Formula  Space group  System  Method  Volume per atom [A^3/atom]  experiment
ZnSiO<sub>3</sub> (zinc metasilicate)  Amm2, no. 38  -  SevenNet-0 (machine-learned potential)  13.4  ZnSiO3 (C2/c): volume 11.05 Å³/atom (diffraction)
Mg<sub>3</sub>P<sub>2</sub>O<sub>8</sub>  Cmce, no. 64  (001) biaxial strain, ε = +1%  DFT (r2SCAN)  9.9  unstrained Mg3P2O8 (P21/c): volume 10.99 Å³/atom (diffraction)
PdO<sub>2</sub>F  C222<sub>1</sub>, no. 20  (010) biaxial strain, ε = -1.5%  r2SCAN+SOC  11.2  -
Hf<sub>5</sub>ZrC<sub>2</sub>P<sub>2</sub>  Amm2, no. 38  -  DFT (PBEsol)  15.6  -
Nb<sub>2</sub>NiAs (niobium nickel arsenide)  P2<sub>1</sub>/m, no. 11  -  PET-OMat-S (machine-learned potential)  15.7  -
Pd3Sn7  Im-3m  -  mBEEF  22.2  -
intermetallic NaSr<sub>3</sub>Pd  I4mm, no. 107  -  AM05  42.2  -
Sn<sub>2</sub>Mg<sub>2</sub>SeTe<sub>3</sub>  R-3m, no. 166  -  DFT (PBEsol)  27.2  -
Sc6AsP2Sb3  C2/m  -1.5% biaxial strain in the (010) plane  hybrid DFT (HSE06)  21.6  -
intermetallic CoAg<sub>3</sub>Al<sub>3</sub>  R3m, no. 160  -  EAM (force field)  16.0  -
intermetallic V<sub>8</sub>Ni  I4/mmm, no. 139  -  DFT (r2SCAN)  12.9  -
intermetallic Pt<sub>4</sub>Ag<sub>3</sub>  I4/mmm, no. 139  -  DFT (PBEsol)  15.6  -
intermetallic LuGaSn<sub>2</sub>  P4/nmm, no. 129  -  DFT (r2SCAN)  22.8  -
MgLa<sub>3</sub>N (magnesium lanthanum nitride)  Pmmm, no. 47  -  SevenNet-0 (machine-learned potential)  28.1  -
Xe (xenon)  Im-3m, no. 229  -  PBEsol+D3(BJ)  55.8  -
Ca<sub>4</sub>Zr<sub>3</sub>O<sub>10</sub> (calcium zirconium oxide)  I4/mmm, no. 139  pressurized to 4 GPa  PET-OMat-S (machine-learned potential)  14.0  -